Computed values

Calculations on Na2SrHgBr6 in R3 with HSE yield a calculated minimum direct band gap of 3.56 eV, a calculated band gap with SOC of 3.38 eV and a calculated direct band gap with SOC of 3.47 eV.
With HSE, we obtain for Cs2KCeBr6 in Fm-3m a calculated minimum direct band gap of 4.72 eV.
Calculations on TmBi2O4Cl in P4/mmm with HSE (remark: 4f levels left out) yield a calculated minimum direct band gap of 2.80 eV, a calculated band gap with SOC of 2.31 eV and a calculated direct band gap with SOC of 2.65 eV.
With HSE, we obtain for Tl3Pm2TmSe6 in C2/m (remark: 4f levels left out) a calculated minimum direct band gap of 2.18 eV, a calculated band gap with SOC of 1.60 eV and a calculated direct band gap with SOC of 2.02 eV.
As measured, Sr2SnO4 (Cmce) has an optical gap of 4.6 eV (roughly, at an unstated temperature, by optical absorption). With GW (G0W0@r2SCAN), we obtain for Sr2SnO4 in P42/ncm a calculated minimum direct band gap of 5.22 eV, a Z factor at the valence band edge of 0.77, a QP weight at the CBM of 0.84, a calculated band gap with SOC of 5.22 eV and a calculated direct band gap with SOC of 5.22 eV.
With HSE, we obtain for Li7Mn5O12 in P-1 a calculated minimum direct band gap of 2.89 eV.
With HSE, we obtain for FrRb4I5 in R-3m a calculated minimum direct band gap of 4.78 eV, a calculated band gap with SOC of 4.44 eV and a calculated direct band gap with SOC of 4.44 eV.
Calculations on SrCuAlS3 in P21/m with r²SCAN yield a calculated minimum direct band gap of 1.49 eV.
Calculations on KTlV2Br8 in R-3 with r2SCAN+U+rVV10 yield a calculated minimum direct band gap of 2.15 eV and a calculated band gap with SOC of 2.14 eV.
With HSE, we obtain for CsCuHgF6 in Imma a calculated minimum direct band gap of 2.73 eV and a calculated band gap with SOC of 2.64 eV.
In experiments on AgInSe2 (I-42d), the band gap is 1.2 eV (powder, optical band gap) and the band gap is 1.2 eV (chalcopyrite, direct). Calculations on chalcopyrite AgInSe2 in I-42d with HSE yield a calculated minimum direct band gap of 0.93 eV and a calculated band gap with SOC of 0.89 eV.
Calculations on LiLa2US6 in P21/c with HSE yield a calculated minimum direct band gap of 2.79 eV.
Calculations on HgZnS2 in P-4m2 with GW (G0W0@r2SCAN) yield a calculated minimum direct band gap of 1.63 eV, a Z factor at the valence band edge of 0.76, a QP weight at the CBM of 0.79, a calculated band gap with SOC of 1.61 eV and a calculated direct band gap with SOC of 1.61 eV.
Calculations on Cu2AsPO7 in Cm with HSE yield a calculated minimum direct band gap of 4.27 eV.
With HSE, we obtain for YAgSe2 in P212121 a calculated minimum direct band gap of 2.05 eV and a calculated band gap with SOC of 2.05 eV.
Calculations on CaCoB14 in Imma with r²SCAN yield a calculated minimum direct band gap of 0.38 eV.
Calculations on CsKS3 in Cmc21 with HSE yield a calculated minimum direct band gap of 2.62 eV and a calculated band gap with SOC of 2.51 eV.
With r²SCAN, we obtain for KTl(BH4)2 in R-3m a calculated minimum direct band gap of 5.08 eV and a calculated band gap with SOC of 4.48 eV.
Experimentally, Sr2Fe2O5 (Ima2) has a band gap of 2.0 eV (film, optical transmission edge). Calculations on Sr2Fe2O5 in Pbcm with HSE yield a calculated minimum direct band gap of 3.29 eV.
As measured, Sr2CaMoO6 (P21/c) has an optical gap of 2.7 eV (at room temperature, from the onset of optical absorption) and a band gap of 2.7 eV (powder, diffuse reflectance). With HSE, we obtain for Sr2CaMoO6 in P21/c a calculated minimum direct band gap of 3.83 eV and a calculated band gap with SOC of 3.78 eV.
With r²SCAN, we obtain for Sr(AsF6)2 in Pm-3m a calculated minimum direct band gap of 5.78 eV.
With HSE, we obtain for ZnCoFe4O8 in R3m a calculated minimum direct band gap of 2.59 eV.
With HSE, we obtain for InAlW2O8 in P-3m1 a calculated minimum direct band gap of 4.92 eV and a calculated band gap with SOC of 4.82 eV.
With r2SCAN+rVV10, we obtain for K(O2)4 in P1 a calculated minimum direct band gap of 0.25 eV.